Computed values

| crystal | symmetry | case | functional | result | experimental value |
|---|---|---|---|---|---|
| TaSe2 | R-3m | - | rev-vdW-DF2 | V/N 22.3 Å³/atom | TaSe2 (P63/mmc): volume = 21.75 Å³/atom (diffraction) |
| TaNi3 | P6_3/mmc | - | GGA-PBEsol | bulk modulus B 247 GPa | - |
| MgCdZn2O4 | R3m | uniaxially strained by +1% along [0001] | GGA-PBEsol | E(ε) − E(0) 0.541 meV/atom; uniaxial stress (tension positive) 1.657 GPa | - |
| Pd3Co2In2 | C2/m | +1.5% biaxial strain in the (100) plane | r²SCAN | magnetic moment 0.57 μ_B/atom | - |
| ZrTa3Sn2 | Fmm2 | - | GGA-PBEsol | density of states within about 0.2 eV of the Fermi energy 0.699 states/eV per atom | - |
| CaGeSeO6 | P312 | - | r²SCAN | V/N 11.7 Å³/atom | - |
| KIrTe2 | P-3m1 | - | GGA-PBEsol | Hill shear modulus 28.40 GPa; Young's modulus E in the Hill approximation 71.54 GPa; single-crystal elastic constant C11 114.0 GPa; single-crystal elastic constant C12 37.85 GPa; single-crystal elastic constant C13 27.50 GPa | - |
| Ca2Co3Ag | R-3m | - | HSE | computed bandgap energy 0.00 eV | - |